RbAg₃Fe₄F₁₂ (Pm) by r²SCAN -> net magnetic moment μ 0.00 Bohr magnetons per atom
LiNbO3-type TiFeO₃, biaxial ε∥ = +0.5%, (0001) plane by GGA-PBE -> net magnetic moment μ 0.00 Bohr magnetons per atom
CuFeSe₂ (P3m1) by GGA-PBEsol -> net magnetic moment μ 0.92 Bohr magnetons per atom
RbCuFeF₆ (C2/c) by PBE+U -> net magnetic moment μ 0.00 Bohr magnetons per atom
Mn2ZnCoGe2 (P-6m2) by AM05 -> net magnetic moment μ 0.92 Bohr magnetons per atom
NaTiSSe (Pmm2), +3% biaxial strain in the (001) plane by GGA-PBEsol -> net magnetic moment μ 0.24 Bohr magnetons per atom
Co₄Hf₄Ge₇ (I4/mmm) by GGA-PBE -> net magnetic moment μ 0.00 Bohr magnetons per atom
FeCoO₄, sheet by r²SCAN -> net magnetic moment μ 0.50 Bohr magnetons per atom
Mn₃Ni₃O₈ (R3̄m) by r²SCAN -> net magnetic moment μ 1.21 Bohr magnetons per atom
W4Co2C (Fd-3m) by GGA-PBE -> net magnetic moment μ 0.00 Bohr magnetons per atom
Rb₆Cr₂O₇ (P2₁/c) by PBE+U -> net magnetic moment μ 0.00 Bohr magnetons per atom
CrFeAs₂ (P3̄m1), (0001) plane strained biaxially by +1.5%, remaining dimensions unchanged by WC -> net magnetic moment μ 0.62 Bohr magnetons per atom
Fe₃SnGe (R3m), (0001) plane strained biaxially by -2.25%, remaining dimensions unchanged by GGA-PBE -> net magnetic moment μ 1.14 Bohr magnetons per atom
γ-HMnO₂ (P2₁/c), shear strain of +1.5% between the [100] and [010] directions by r²SCAN -> net magnetic moment μ 0.00 Bohr magnetons per atom
GdOs₃Pb₂ (P6/mmm), 3 GPa by r²SCAN -> net magnetic moment μ 1.52 Bohr magnetons per atom
VSn₂S₆ (P3̄m1) by r²SCAN -> net magnetic moment μ 0.11 Bohr magnetons per atom
Sr₂HfRuO₆ (C2/m), biaxial ε∥ = -0.5%, (100) plane by GGA-PBEsol -> net magnetic moment μ 0.20 Bohr magnetons per atom
FeSe (Fm3̄m) by r²SCAN (remark: not the ground state) -> net magnetic moment μ 1.91 Bohr magnetons per atom
KFeSe₂ (C2/c) by r²SCAN -> net magnetic moment μ 0.00 Bohr magnetons per atom
MoO₂ (Fm3̄m) by r²SCAN -> net magnetic moment μ 0.67 Bohr magnetons per atom
MnFe₁₀Cu₄Ge₅ (R3̄m) by GGA-PBE -> net magnetic moment μ 0.98 Bohr magnetons per atom
CoFe (Cmmm) by LDA -> net magnetic moment μ 2.15 Bohr magnetons per atom; vs measured: Fe0.5Co0.5 (Pm-3m): saturation moment per atom = 2.42 μB (magnetization)
Fe₄GeSi₃ (R3) by r²SCAN -> net magnetic moment μ 0.56 Bohr magnetons per atom
Ta3MoO8 (Immm), at 20 GPa by GGA-PBEsol -> net magnetic moment μ 0.10 Bohr magnetons per atom